Calculated properties

PBEsol run on t-ZrO₂, +1.5% [001] uniaxial strain (remark: without LO-TO splitting) finished: top optical phonon = 639 cm-1; vs lab value: unstrained ZrO2 (tetragonal, P42/nmc): highest zone-centre phonon = 648 cm⁻¹ (powder, Raman spectroscopy)
r²SCANh run on Ruddlesden-Popper Sr2TiO4 [I4/mmm] finished: theoretical smallest direct gap = 3.446 eV
WC run on ZrPtSi₄ [#38], under 6 GPa finished: theoretical band gap = 0.00 eV
PBE run on high cristobalite (SiO₂) finished: volume = 17.3 Å³/atom; vs lab value: volume = 15.04 Å³/atom (diffraction)
PBE+U run on Lu₂Eu₂Ni₂C₅ [#25] finished: energy of formation = -0.11 eV/atom
revPBE run on RbCu3HfSe4 [P-43m] finished: theoretical band gap = 1.05 eV
PBE run on Fe₂CoMn [#160], (0001) biaxial strain, ε = -0.5% (remark: doubtful) finished: strain normal to the (0001) plane = 0.105 %
PET-OMat-S (machine-learned potential) run on δ-ZrH₂ [#225] finished: energy of formation = -0.59 eV/atom; vs lab value: ZrH2 (I4/mmm): formation enthalpy = -169 kJ/mol (single crystal, 298 K)
PBE run on Sc₂HfO₅ [#36] finished: volume = 13.7 Å³/atom
PBE0@PBE run on SnPtS₂Se₂, sheet, εyy = +2%, other strain components zero, y in-plane and ⊥ shortest lattice vector finished: theoretical band gap = 2.32 eV
PBE run on Cr₂Cu₂C [#123] (remark: not the ground state; doubtful) finished: density = 6.723 g/cm³, mean distance to the nearest neighbour = 2.117 Å, lattice constant a = 3.903 Å, lattice constant c = 3.942 Å, mean distance from the Cu site to its 2 nearest neighbours = 1.951 Å
PBE run on TaNb₃Bi₄ [#25], under 3 GPa finished: longest distance from Ta to its first shell of neighbours = 2.874 Å, change in volume = -2.546 %
PBE+D3(BJ) run on In₄P₃Cl₃ [#2], (001) biaxial strain, ε = +2% finished: volume = 25.2 Å³/atom
CHGNet 0.3.0 (machine-learned potential) run on BaPd₂P₂ [#123], under 2 GPa finished: volume = 20.8 Å³/atom
PBE run on C49 TiSi₂ [#63], -1% [010] uniaxial strain finished: lattice constant a = 3.554 Å, lattice constant b = 13.42 Å, lattice constant c = 3.583 Å, density = 4.044 g/cm³, mean distance to the nearest neighbour = 2.505 Å, shortest distance from Ti to its first shell of neighbours = 2.588 Å; vs lab value: TiSi2 (Cmcm): a = 3.55, b = 13.49, c = 3.55 Å (film, X-ray diffraction, on the paper's own axes); unstrained TiSi2 (C49, Cmcm): density = 3.9 g/cm³
PBE run on Nb₈AsP₇ [#5] finished: lattice constant a = 4.754 Å, lattice constant b = 11.46 Å, lattice constant c = 9.506 Å, density = 6.639 g/cm³, mean distance to the nearest neighbour = 2.537 Å, β of the conventional cell = 90.25 °
r²SCAN run on TaW₂Mo₂C₅ [#156], applied [11̄00]–[0001] shear of +3% finished: theoretical band gap = 0.00 eV
MEAM (force field) run on rock-salt TiN, +2% [001] uniaxial strain (remark: without LO-TO splitting) finished: top optical phonon = 562 cm-1
PBEsol run on theta-Al₂O₃ [#12] finished: theoretical band gap = 4.45 eV; vs lab value: band gap = 7.4 eV (θ)
AM05 run on Pb₂ZrTiO₆ [#160] finished: energy relative to the I4mm structure = -0.64 meV/atom
PBE+D3(BJ) run on InGa₃Se₂S₂ [#156], under uniaxial strain of +2% in the [112̄0] direction, other dimensions fixed finished: hole mass (harmonic mean over directions) = 0.275 m_e, energy relative to the unstrained cell = 2.413 meV/atom, uniaxial stress, positive in tension = 1.686 GPa
r²SCAN run on hexagonal close-packed La, (0001) biaxial strain, ε = +1.6% finished: strain normal to the (0001) plane = -0.799 %
PBEsol run on brunogeierite (GeFe₂O₄), (110)-plane biaxial strain: +2.4%, cell clamped out of plane finished: theoretical band gap = 0.00 eV; vs lab value: unstrained GeFe2O4 (spinel, Fd-3m): optical gap = 2.3 eV (single crystal, approximate, optical absorption edge)
PET-OMat-S (machine-learned potential) run on SrMgTa2N4 [I-4m2] (remark: without LO-TO splitting) finished: top optical phonon = 678 cm-1